Computed values

GW (G0W0@PBE) predicts that boron arsenide (#216) (on the lattice of BP) has a calculated band gap of 1.67 eV. Experiment gives unstrained BAs (cubic (zinc blende), F-43m) a band gap of 1.82 eV (single crystal, 300 K, UV-visible absorption).

PBEsol gives ZrSc2BaO6 (#14) an average electron effective mass of 1.04 m_0.